Calculated properties

| crystal | space group | system | method | remark | result | experimental value |
|---|---|---|---|---|---|---|
| Hf2MoPt | P4/mmm | - | PET-OMAD-S (machine-learned potential) | - | shear modulus (Hill average) 61.16 GPa; Young's modulus (Hill average) 163.9 GPa; elastic constant C11 238.4 GPa; elastic constant C12 154.0 GPa; elastic constant C13 118.0 GPa; elastic constant C33 276.3 GPa | - |
| Cu1 Ga1 Mg4 | I422, #97 | - | r2SCAN-L | - | density of states within about 0.2 eV of the Fermi level 0.367 states/eV per atom | - |
| Ba2Bi2O5 | P21/c | +0.75% uniaxial strain along [010] | GGA-PBEsol | - | hole mass (harmonic mean over directions) 1.355 m_e; energy relative to the unstrained cell 0.251 meV/atom; uniaxial stress, positive in tension 0.577 GPa | - |
| Ag1 Fe2 Ti3 | P4/mmm, #123 | - | r²SCAN | - | formation energy -0.11 eV/atom | - |
| Bi2 Cl1 S3 Sc1 Se1 | Cm, #8 | biaxial ε∥ = +0.75%, (001) plane | r²SCAN | - | volume 25.2 Å³/atom | - |
| K2MnFeC6N6 | Fm-3m | - | vdW-DF-cx | - | largest spin moment on one atom 4.403 μB | - |
| monoclinic Cu2SiS3 | - | biaxial ε∥ = +3%, (001) plane | HSE06 | - | theoretical smallest direct gap 2.445 eV; hole mass (harmonic mean over directions) 0.990 m_e; energy relative to the unstrained cell 14.68 meV/atom; mean in-plane stress, positive in tension 4.151 GPa | unstrained Cu2SiS3 (Cc): band gap 2.56 eV (powder) |
| stibnite Sb2S3 | Pnma | - | rev-vdW-DF2 | - | median energy of the optical transitions 3.036 eV | - |
| Al1 Au2 | P63/mmc, #194 | - | revTPSS | doubtful: it includes the strain energy of another functional's geometry | formation energy -0.27 eV/atom | Al1 Au2 (γ): formation enthalpy -104.7 kJ/mol, or -0.3617 eV/atom |
| CHN5O3 | Cc, #9 | - | r2SCAN+D3(BJ) | - | formation energy 0.08 eV/atom | - |
| Br2 Cl2 Mg1 Rb2 | I4/mmm, #139 | - | GGA-PBEsol | - | volume 30.1 Å³/atom | - |
| Cu2 Ge1 Te3 | Imm2, #44 | [001] axis strained uniaxially by +0.5% | r²SCAN | - | longest distance from Ge to its first shell of neighbours 2.713 Å | - |
| Al5 Co1 Fe4 | P4/mmm, #123 | - | SevenNet-l3i5 (machine-learned potential) | without LO-TO splitting | highest zone-center phonon frequency 352 cm-1 | - |
| Re1 S8 Ti2 V1 | Imm2, #44 | - | rVV10 | - | lowest optical phonon at the zone centre (negative if imaginary) 26.31 cm⁻¹ | - |
| Mo2 Na2 O7 | P-1, #2 | - | HSE06 | - | volume 14.5 Å³/atom | - |
| Cu1 Pt1 Sn6 | R-3, #148 | - | LDA | - | density of states within about 0.2 eV of the Fermi level 0.421 states/eV per atom | - |